First-principles data

Compound; Symmetry; System; expt.; Method; Remark; Result
rhombohedral Sc2SiSe; #166; -; -; optB88-vdW; -; volume per atom 21 Å3/atom
tetragonal copper zinc hafnium sulfide Cu2ZnHfS4; #121; under biaxial strain of -0.8% in the (001) plane; -; r²SCAN; -; ε⊥ (normal to the (001) plane) 1.113 %
tetragonal BiCu2LaO2Se2; #99; under biaxial strain of +1.5% in the (100) plane; -; HSE; -; softest optical mode frequency at q = 0 (negative if unstable) 23.53 cm^-1
triclinic tin lead silicide SnPb7Si4; #1; -; -; MACE-MPA-0 (machine-learned potential); -; ΔEf 0.2 eV/atom
VInO4-I; -; -; VInO4 (Cmcm): volume = 13.53 Å³/atom (diffraction); HSE; -; volume per atom 14 Å3/atom
tetragonal CdCu2GeSe4; #82; keeping the Cu2ZnGeSe4 lattice; -; SevenNet-l3i5 (machine-learned potential); -; softest optical mode frequency at q = 0 (negative if unstable) 39.55 cm^-1
MoRh2Al3; P4/mmm; -; -; PET-OMAD-S (machine-learned potential); -; "C44 118.7 GPa; Poisson's ratio (Hill) 0.304"
Sn2Ge2Te7Se; P1; -; -; HISS; doubtful: it relaxed to a cell whose proportions differ from the given one's by over 8%; electron band mass 0.17 m0
Mo8Pd; I4/mmm; -; -; HISS; -; mean density of states in a window of roughly ±0.2 eV centred on EF 0.636 states/eV per atom
orthorhombic ZnNiCoFeN; #47; -; -; PET-OMat-S (machine-learned potential); -; maximum phonon frequency at Γ (simulation cell) 679.4 cm^-1
monoclinic BiTeSe; #12; -; -; r²SCAN; doubtful; electron band mass 0.19 m0
ZrNbSe4; I-4m2; -0.5% uniaxial strain along [001]; -; GGA-PBEsol; -; "lattice parameter along the a axis 5.178 Å; unit cell dimension c 10.10 Å; crystal density 6.135 g/cm3; mean nearest-neighbor separation 2.592 Å; shortest Nb–neighbor distance in the first coordination shell 2.593 Å; maximum distance from Nb to its first-shell neighbors 2.612 Å"